Calculations on TaSiC2 [P3m1] (-2.4% biaxial strain in the (0001) plane) with PET-OMat-S (machine-learned potential) yield an atomic volume of 11.9 Å³ per atom.
With PBE, we obtain for trigonal ordered Mg0.5Zn0.5Se [P3m1] an atomic volume of 25.2 Å³ per atom.
Calculations on NiCu2Al [R3m] with PBEsol yield an atomic volume of 11.9 Å³ per atom.
Calculations on rhombohedral ordered InP0.5Sb0.5 [R-3m] (under biaxial strain of +3% in the (0001) plane) with PET-OMat-S (machine-learned potential) yield an atomic volume of 25.5 Å³ per atom.
With PBEsol, we obtain for monoclinic ordered Si2.5Ge0.5N4 [Pm] (-1.2% strain applied along the [010] axis) an atomic volume of 10.7 Å³ per atom.
With PBE, we obtain for YScTi2O6 [P-3m1] an atomic volume of 12.3 Å³ per atom.
With PBEsol, we obtain for monoclinic Co2Ag3Cu [P2/m] an atomic volume of 13.9 Å³ per atom.
Calculations on cubic perovskite potassium magnesium fluoride with PBE yield an atomic volume of 13.2 Å³ per atom. In experiments on KMgF3 (Pm-3m), the volume is 12.70 Å³/atom (diffraction).
With PET-OMAD-S (machine-learned potential), we obtain for Cu2BiSb [P-6m2] (-1% biaxial strain in the (0001) plane) an atomic volume of 19.6 Å³ per atom.
With PBE, we obtain for orthorhombic NbHfP [Pnma] an atomic volume of 17.2 Å³ per atom.
With PBE, we obtain for Ge3Sn2C3 [P3m1] an atomic volume of 17.0 Å³ per atom.
With LDA, we obtain for monoclinic ordered GeS0.75Se1.25 [C2] (under biaxial strain of -2% in the (001) plane) an atomic volume of 23.4 Å³ per atom.
With PBE, we obtain for SnAsF [F-43m] (at 6 GPa) an atomic volume of 18.7 Å³ per atom.
Calculations on tetragonal Sr2HfSnO6 [P4/mmm] with RPBE yield an atomic volume of 14.4 Å³ per atom.
With PBEsol, we obtain for theta-CuGa2 [P4/mmm] (under biaxial strain of +3% in the (001) plane) an atomic volume of 15.7 Å³ per atom. Experimentally, unstrained CuGa2 (P4/mmm) has a volume of 15.59 Å³/atom (diffraction).
With MACE-MPA-0 (machine-learned potential), we obtain for tetragonal FeMnCdPb [P4mm] (under 4.5 GPa) an atomic volume of 17.4 Å³ per atom.